Calculated properties

Compound & Space group & System & Theory & Remark & Result & lab value \\
\hline
AlIn$_2$NAs$_2$ & P$\bar{3}$m1, No. 164 & - & PBEsol & - & density of states within about 0.2 eV of the Fermi energy 0.351 states/eV per atom & - \\
carbon disulfide & Cmce, No. 64 & under 0.5 GPa pressure & rVV10 & - & shear modulus (VRH average) 4.00 GPa; isotropic Young's modulus in the Voigt–Reuss–Hill (VRH) scheme 10.81 GPa; VRH Poisson's ratio 0.352 & - \\
L12 Pt$_3$Ti & Pm$\bar{3}$m, No. 221 & -0.5% [001] uniaxial strain & r2SCAN & - & ρ 17.47 g/cm3; average nearest-neighbor distance 2.768 Å; minimum distance from Ti to its nearest neighbors 2.768 Å; largest Ti–ligand distance in the first coordination shell 2.778 Å; mean transverse normal strain 0.181 % & - \\
Cu$_4$PbCaO$_6$ & P2$_1$/m, No. 11 & - & SevenNet-l3i5 (machine-learned potential) & - & heat of formation -1.02 eV per atom & - \\
InSeCl$_7$ & P1, No. 1 & under 1 GPa pressure & r2SCAN+D3(BJ) & - & calculated band gap 3.17 eV & - \\
hcp nickel & P6$_3$/mmc, No. 194 & - & PBEsol & - & mean atomic volume 10.4 Å^3/atom & Ni (Fm-3m): volume 10.94 Å³/atom (293 K, diffraction) \\
Cr$_3$Mo & Cmcm, No. 63 & - & MACE-MPA-0 (machine-learned potential) & without LO-TO splitting & highest phonon wavenumber at q = 0 (without LO–TO splitting) 313 cm⁻¹ & - \\
HfSeHBr & R3m & - & HSE06+D3(BJ) & - & calculated band gap 2.69 eV & - \\
ZrNb3Se8 & R-3m & - & HSE06 & doubtful: it includes the strain energy of another functional's geometry & heat of formation -1.06 eV per atom & - \\
elpasolite GaKCs$_2$F$_6$ & - & - & HSE06 & - & calculated band gap 8.49 eV & - \\
SnCd$_4$Se$_2$Te$_3$ & R3m, No. 160 & - & PET-OMAD-S (machine-learned potential) & - & shear modulus (VRH average) 22.68 GPa; isotropic Young's modulus in the Voigt–Reuss–Hill (VRH) scheme 59.85 GPa; elastic stiffness constant C$_{11}$ 84.92 GPa; elastic stiffness constant C$_{12}$ 37.43 GPa; elastic stiffness constant C$_{13}$ 43.72 GPa; elastic stiffness constant C$_{33}$ 77.09 GPa & - \\
PbW$_3$ & Pm$\bar{3}$n, No. 223 & - & r2SCAN+rVV10 & - & mean atomic volume 17.0 Å^3/atom & - \\
ZrY$_2$CaO$_6$ & R3, No. 146 & +2.25% shear, axes [0001] and [11$\bar{2}$0] & HSE06 & - & average nearest-neighbor distance 2.150 Å; minimum distance from Ca to its nearest neighbors 2.278 Å; largest Ca–ligand distance in the first coordination shell 2.509 Å & - \\
TaZr$_3$Sb$_2$As$_2$ & P$\bar{6}$m2, No. 187 & - & SevenNet-0 (machine-learned potential) & - & heat of formation -0.74 eV per atom & - \\
C$_9$H$_7$N$_3$OS & P$\bar{1}$, No. 2 & - & SevenNet-0+D3(BJ) (machine-learned potential) & - & heat of formation -0.17 eV per atom & - \\
güggenite (Cu$_2$MgO$_3$) & - & +6.75% shear, axes [001] and [010] & r2SCAN & - & average nearest-neighbor distance 1.934 Å; minimum distance from Cu to its nearest neighbors 1.894 Å; largest Cu–ligand distance in the first coordination shell 2.023 Å & - \\